Simulation summary

DFT (PBEsol) predicts that Ga5AlP2As4 (R3) (+2.4% uniaxial strain along [1-100]) (remark: without LO-TO splitting) has a top zone-centre optical mode of 402 cm^-1. DFT (PBEsol) predicts that orthorhombic V6Mo3ZnSn2 (Immm, no. 71) (constrained to the V6Mo3Al2Zn lattice) (remark: without LO-TO splitting) has a top zone-centre optical mode of 302 cm^-1. PET-OMAD-S+D3(BJ) (machine-learned potential) predicts that trigonal W2Mo2S7Se (P3m1, no. 156) (under biaxial strain of +1.5% in the (0001) plane, other dimensions fixed) (remark: without LO-TO splitting) has a top zone-centre optical mode of 453 cm^-1. DFT (r2SCAN) gives cubic W3Ge (Pm-3n, no. 223) (remark: without LO-TO splitting) a top zone-centre optical mode of 249 cm^-1. DFT (PBEsol) predicts that TaPt (P4/nmm) (remark: without LO-TO splitting) has a top zone-centre optical mode of 181 cm^-1. PET-MAD-S 1.6 (machine-learned potential) predicts that tetragonal Ga4BSb5 (I-4, no. 82) (remark: without LO-TO splitting) has a top zone-centre optical mode of 495 cm^-1. As measured, BS (rhombohedral layered r-BS, R-3m) has a highest zone-centre phonon of 1041 cm⁻¹ (powder, Raman scattering). DFT (LDA) predicts that orthorhombic boron monosulfide (BS) (Fmm2, no. 42) (remark: without LO-TO splitting) has a top zone-centre optical mode of 1023 cm^-1. MACE-MPA-0 (machine-learned potential) predicts that rhombohedral Al3B2NAs4 (R3m, no. 160) (remark: without LO-TO splitting) has a top zone-centre optical mode of 634 cm^-1. PET-OMat-S (machine-learned potential) predicts that tetragonal TiZnIn2 (P4/mmm, no. 123) (remark: without LO-TO splitting) has a top zone-centre optical mode of 223 cm^-1. MACE-MPA-0 (machine-learned potential) predicts that ZnTlAs3O6 (R3) (remark: without LO-TO splitting) has a top zone-centre optical mode of 761 cm^-1. DFT (PBEsol) gives tetragonal CaZnIn5 (P4/mmm, no. 123) (remark: without LO-TO splitting) a top zone-centre optical mode of 181 cm^-1. vdW-DF-cx gives CuAu-ordered copper aluminum selenide (uniaxially strained by +1.6% along [110], zero transverse strain) (remark: doubtful: differences from other cells or methods may come from unequal k-meshes, smearings or other settings; without LO-TO splitting) a top zone-centre optical mode of 369 cm^-1.